Calculated properties

Pd4PtInGe [P4/mmm] by DFT-r2SCAN → states at Fermi level with spin-orbit coupling 0.30 per eV per atom
monoclinic Ag2 Ga8 Pd1 [C2/m] by DFT-r2SCAN → states at the Fermi level 0.33 per eV per atom
orthorhombic Ni2 Pd1 Y6 [Immm] by DFT-r2SCAN → electrons per atom (filled shells, Y 4d) 2.1, band centre from the Fermi level (filled shells, Y 4d) -1.54 eV, electrons per atom (filled shells, Ni 3d) 8.9, band centre from the Fermi level (filled shells, Ni 3d) -2.06 eV, electrons per atom (filled shells, Pd 4d) 9.3, band centre from the Fermi level (filled shells, Pd 4d) -3.30 eV
tetragonal Ca1 Ga1 Sc1 [P4/nmm] by DFT-r2SCAN → electrons per atom (filled shells, Sc 3d) 1.7, band centre from the Fermi level (filled shells, Sc 3d) -1.10 eV, electrons per atom (filled shells, Ga 4s) 1.4, band centre from the Fermi level (filled shells, Ga 4s) -5.86 eV, electrons per atom (filled shells, Ga 4p) 3.4, band centre from the Fermi level (filled shells, Ga 4p) -1.12 eV
rhombohedral Br8 K3 Mn1 Tl3 [R$\bar{3}$m] by r2SCAN+U+rVV10 shifted to the HSE06 gap → onset of direct absorption at 1 per μm 4.45 eV, calculated onset above band gap 0.15 eV, onset of direct absorption at 10 per μm 4.77 eV, direct absorption at 589 nm 0.00 per μm, efficiency of an ideal solar cell 0.5 μm thick by direct absorption 0.0 %
monoclinic Nb1 O8 Sb3 [Pc] by DFT-r2SCAN → bulk over shear modulus 1.40, longitudinal sound speed 5.40 km/s, transverse sound speed 3.26 km/s, mean sound speed 3.61 km/s, Debye temperature 453 K, minimum lattice thermal conductivity 1.2 W/(m K)
triclinic Ag2 Mn1 O6 Pu1 [P$\bar{1}$] by r2SCAN+U → other spins edge below the valence band top 0.34 eV, other spins edge above the conduction band bottom 1.26 eV
orthorhombic Ba2 Ge2 Sr1 [Immm] by DFT-r2SCAN → permittivity at 633 nm (ε1) 7.9, permittivity at 633 nm (ε2) 17
Pd3Au7 [C2/m] by DFT-r2SCAN → interband ε2 (0.5 eV) 67, interband ε2 (0.75 eV) 17, interband ε2 (1 eV) 18, interband ε2 (1.25 eV) 20, interband ε2 (1.5 eV) 18, interband ε2 (2 eV) 14
orthorhombic K1 Li1 Pa1 Se3 [Cmcm] by r2SCAN+rVV10 → net moment 0.00 μB per atom
Ca2La3NpN6 [P-1] by DFT-HSE06 → calculated least direct gap 1.07 eV
rhombohedral Ga1 O3 Rh1 [R$\bar{3}$] by DFT-r2SCAN → bulk over shear modulus 2.56, longitudinal sound speed 7.06 km/s, transverse sound speed 3.58 km/s, mean sound speed 4.01 km/s, Debye temperature 551 K, minimum lattice thermal conductivity 1.7 W/(m K)
trigonal Cd1 Cl2 H2 O2 Sr1 [P3m1] by r2SCAN + spin-orbit coupling → valence spin splitting 0.00 meV, valence spin splitting coefficient α 0.06 eV Å, conduction spin splitting 0.00 meV
tetragonal Ag1 Ni2 Sc3 [P4/mmm] by DFT-r2SCAN → interband ε2 (0.5 eV) 43, interband ε2 (0.75 eV) 23, interband ε2 (1 eV) 17, interband ε2 (1.25 eV) 11, interband ε2 (1.5 eV) 6.7, interband ε2 (2 eV) 5.9
CoRh3Pt [Cmcm] by DFT-r2SCAN → calculated band gap with spin-orbit coupling 0.00 eV
rhombohedral Cu1 Ga4 Ni2 Y1 [R$\bar{3}$m] by DFT-r2SCAN → states at the Fermi level per eV per atom of its element (Y 4d) 0.74, states at the Fermi level per eV per atom of its element (Ni 3d) 0.49, states at the Fermi level per eV per atom of its element (Cu 3d) 0.12, states at the Fermi level per eV per atom of its element (Ga 4s) 0.028, states at the Fermi level per eV per atom of its element (Ga 4p) 0.32
CuZnSb2 [Amm2] by DFT-r2SCAN → electrons per atom (filled shells, Cu 3d) 9.8, band centre from the Fermi level (filled shells, Cu 3d) -3.28 eV, electrons per atom (filled shells, Zn 3d) 10, band centre from the Fermi level (filled shells, Zn 3d) -7.79 eV, electrons per atom (filled shells, Sb 5s) 1.9, band centre from the Fermi level (filled shells, Sb 5s) -9.26 eV
triclinic Ag2 Br8 Rb1 Re1 [P$\bar{1}$] by r2SCAN+rVV10 → field gradient Vzz (Re) 9.53 ×10²¹ V/m², field gradient's asymmetry (Re) 0.81, quadrupole coupling size (Re) 447 MHz, highest NQR line (Re) 122 MHz
tetragonal Hf3 Pd2 Zn1 [P4mm] by DFT-r2SCAN → energy of formation -0.51 eV per atom
orthorhombic distrontium diborate [Immm] by DFT-r2SCAN → volume 15.7 Å³ per atom [experiment: Sr2B2O5 (P21/c): volume 13.66 Å³/atom (295 K, diffraction)]
Ba4CaAg [C2/c] by DFT-r2SCAN → volume 53.0 Å³ per atom
Na3Ag3ZnCl8 [R-3m] by DFT-r2SCAN → field gradient Vzz (Na) 0.29 ×10²¹ V/m², field gradient's asymmetry (Na) 0.59, quadrupole coupling size (Na) 0.741 MHz, highest NQR line (Na) 0.391 MHz, field gradient Vzz (Ag) 2.03 ×10²¹ V/m², field gradient's asymmetry (Ag) 0.63
Ca7TiN6 [Ibam] by DFT-r2SCAN → electron mass (along c) 0.52 m_e, electron mass (along a) 0.58 m_e, electron mass (along b) 0.59 m_e
tetragonal Ba2 Pd4 Sn1 Zn3 [P$\bar{4}$m2], 119Sn Mössbauer spectroscopy by DFT-r2SCAN → isomer shift against CaSnO3 or SnO2 (Sn) 1.97 mm/s, quadrupole splitting (Sn) 0.75 mm/s, field gradient Vzz (Sn) -9.02 ×10²¹ V/m², field gradient's asymmetry (Sn) 0.00